{"formula": "orthorhombic ZnGeN2", "sg": "Pna21", "case": "Cu substituting for Zn, 1 in 8", "xc": "r²SCAN", "substitution energy [eV]": 2.29}
{"formula": "MgSc2Se", "sg": "R-3m", "xc": "PET-OMat-S (machine-learned potential)", "bulk modulus [GPa]": 51}
{"formula": "NaAuPbSe2", "sg": "P-1", "case": "In substituting for Pb, 1 in 6", "xc": "HSE06", "calculated widest gap near the Fermi level [eV]": 0.694, "calculated gap between filled and empty levels [eV]": 0.000}
{"formula": "La2AgGa2", "sg": "C2/m", "case": "neutral Ga-site vacancy (V(Ga)) (9-fold site), relative to the pure elements, supercell of 30 atoms", "xc": "PBEsol", "formation energy [eV]": 1.88}
{"formula": "LiNiSO4F", "sg": "P-1", "case": "neutral O-site vacancy (V(O)) (site 1 of 4), 32-atom simulation cell", "xc": "r²SCAN", "mean outward shift of the defect site's first shell of neighbours [Å]": -0.042, "largest shift of a host atom [Å]": 1.044}
{"formula": "(010) ScInAl2N4 surface", "sg": "C2/m", "case": "slab thickness = 7.6 Å", "xc": "HISS", "electron affinity [eV]": 3.66}
{"formula": "La2AlGaO6", "sg": "P2_1/c", "xc": "HISS", "energy of mixing from LaGaO3 and LaAlO3 in the Pnma structure [meV/atom]": 4.521}
{"formula": "(11-20) Mn4AlC2As surface", "sg": "P-6m2", "case": "slab thickness = 4.4 Å", "xc": "HISS", "density of states within about 0.2 eV of the Fermi level [states/eV per atom]": 0.357, "spin polarisation near the Fermi level [%]": 16.96, "largest spin moment on one atom [μB]": 3.408}
{"formula": "Hf4RhCu", "sg": "P4/mmm", "case": "Ag at the Cu position (Ag(Cu)), substitution level 1/4", "xc": "r²SCAN", "lattice constant a [Å]": 3.220, "lattice constant c [Å]": 10.93, "mean distance from the doped site to its 8 nearest neighbours [Å]": 2.910, "change in volume per atom [%]": 1.341}
{"formula": "LaYS3 (lanthanum yttrium sulfide)", "sg": "P2_1/m", "case": "(110)-oriented surface, slab thickness = 10.6 Å", "xc": "HISS", "ionization energy [eV]": 6.83}
{"formula": "Y2PtTe", "case": "(11-20)-oriented film, approximately 10 Å thick, indexed in the ordered unit cell, with Pd on the outermost Pt sites", "xc": "PBEsol", "work function [eV]": 3.45}
{"formula": "Gd2S3-type yttrium(III) oxide", "xc": "r²SCAN", "volume [Å³/atom]": 12.8, "lab value": "Y2O3 (Ia-3): volume = 14.87 Å³/atom (diffraction)"}
{"formula": "AuCu2Ag4In2", "sg": "Cm", "xc": "LDA", "volume [Å³/atom]": 16.1}
{"formula": "MnNi4Ge6", "sg": "I-42m", "xc": "LDA", "remark": "doubtful: it includes the strain energy of another functional's geometry", "formation energy [eV/atom]": -0.09}
{"formula": "MgPt5P", "sg": "P4/mmm", "case": "Cl at the P position (Cl(P)), substitution level 1/4", "xc": "AM05", "density of states within about 0.4 eV of the Fermi level [states/eV per atom]": 0.457}
{"formula": "CsLi3Ta2Nb2S12", "sg": "C2/m", "xc": "SCAN", "calculated band gap [eV]": 0.21}
{"formula": "(110) Cs2NaScH6 surface", "sg": "Fm-3m", "case": "slab thickness = 9.4 Å", "xc": "HSE06", "electron affinity [eV]": 1.74}
{"formula": "(11-20) CdGeTeO6 surface", "sg": "P312", "case": "slab thickness = 10.1 Å", "xc": "HISS", "calculated smallest direct gap [eV]": 3.357}
{"formula": "CaNiSi3", "sg": "I4mm", "case": "neutral Ca vacancy, 25-atom cell", "xc": "HSE06", "density of states within about 0.4 eV of the Fermi level [states/eV per atom]": 0.256}
{"formula": "Ba3Ga2Si2", "sg": "Immm", "xc": "r2SCAN+SOC", "density of states within about 0.4 eV of the Fermi level [states/eV per atom]": 0.402}
{"formula": "WO2Cl2", "sg": "Cc", "case": "sheet, 2 layers", "xc": "rVV10", "cleavage energy [J/m2]": 0.23}
{"formula": "Cd3ZnTe4", "sg": "P-4m2", "case": "In at the Cd position (In(Cd)) (site 1 of 2), substitution level 1/12", "xc": "r²SCAN", "lattice constant a [Å]": 4.561, "lattice constant c [Å]": 13.04, "mean distance from the doped site to its 4 nearest neighbours [Å]": 2.938, "change in volume per atom [%]": 1.230}
{"formula": "Sc3Pt2Sn3", "sg": "P-62m", "xc": "HSE06", "calculated band gap [eV]": 0.00}
{"formula": "MgHgS2", "sg": "Pna2_1", "xc": "HSE12s", "calculated band gap [eV]": 2.46}
{"formula": "(110) SnSTe surface", "sg": "Imma", "case": "slab thickness = 8.3 Å", "xc": "HSE06", "calculated smallest direct gap [eV]": 0.958}
{"formula": "TiTaW", "sg": "P3m1", "case": "(11-20) surface, 9.0 Å film", "xc": "r2SCAN+D3(BJ)", "surface energy [J/m2]": 3.04}
{"formula": "NbSe5", "sg": "Cmcm", "case": "2D slab, 2-layer stack", "xc": "r2SCAN+D3(BJ)", "calculated band gap [eV]": 0.00}
{"formula": "(100) Zn3SSeTe surface", "sg": "Imm2", "case": "slab thickness = 8.1 Å", "xc": "r²SCAN", "electron affinity [eV]": 3.53}
{"formula": "CaGa2As2O7", "sg": "R32", "case": "S at the O position (S(O)) (2-fold site), 4.76% S-doped", "xc": "HISS", "calculated widest gap near the Fermi level [eV]": 5.246, "calculated gap between filled and empty levels [eV]": 5.246}
{"formula": "(001) TiTaSb surface", "sg": "I4/mmm", "case": "slab thickness = 7.1 Å", "xc": "BEEF-vdW", "work function [eV]": 3.72}
{"formula": "(010) InAlSe2 surface", "sg": "P-1", "case": "slab thickness = 5.0 Å", "xc": "PET-MAD-S 1.6 (machine-learned potential)", "surface energy [J/m2]": 0.16}
{"formula": "UOSe (uranium oxide selenide)", "sg": "P4/nmm", "case": "neutral Se-site vacancy (V(Se)), relative to the pure elements, supercell of 24 atoms", "xc": "r²SCAN", "remark": "doubtful: it includes the strain energy of another functional's geometry", "formation energy [eV]": -1.62}